Simulation summary

LuGdRb2O4 (P2/m) by an estimate of Ce³⁺'s light (PBEsol ΔSCF and a learned potential's force constants, scaled to measurement) -> estimated energy of Ce³⁺'s 5d-4f emission 2.03 eV
NbCoSr2O6 (Fm-3m) by r²SCAN+U -> net magnetic moment 0.00 μB/atom
BeAgNaSiS4 (Pc), substitutional P impurity at the S site (P_S) by r²SCAN, against HSE06's band edges -> defect's donor level, below the conduction-band bottom 3.48 eV, defect's deepest level, from the nearer band edge 1.55 eV, defect's acceptor level, above the valence-band top 1.55 eV, defect's classical barrier to capture 2.53 eV, peak energy of the acceptor's emission 2.06 eV
Al7As5Se3 (Pmc21) by r²SCAN+rVV10 -> shear modulus 33 GPa, Young's modulus 83 GPa
cadmium tin arsenide (R3m) by r²SCAN+rVV10 -> shear modulus 19 GPa, Young's modulus 51 GPa; vs observed: CdSnAs2 (I-42d): Young's modulus 75.3 GPa
Ti4MgC2N3 (Immm) by DFT (r2SCAN) -> formation energy -1.40 eV/atom
MnGe2O6 (Pbcn) by DFT (r2SCAN) -> largest atomic moment 2.45 μB, magnetisation 0.00 T, lead of parallel spins over the best other order -4 meV per magnetic atom
Ta2TiLu2Si4 (Pnma) by DFT (r2SCAN) -> net magnetic moment 0.00 μB/atom
Hf9RbN10 (P-6m2) by DFT (r2SCAN) -> volume 12.4 Å³/atom
RbY3Hf2O9 (P21/m) by r²SCAN+rVV10 -> cohesive energy 7.17 eV/atom
BiP9 (P21/m) by hybrid DFT (HSE06) -> theoretical least direct gap 2.14 eV, theoretical band gap with spin-orbit coupling 1.91 eV, density 3.01 g/cm³
InTa6Si6N15 (P-62m) by DFT (r2SCAN) -> shear modulus 57 GPa, Young's modulus 148 GPa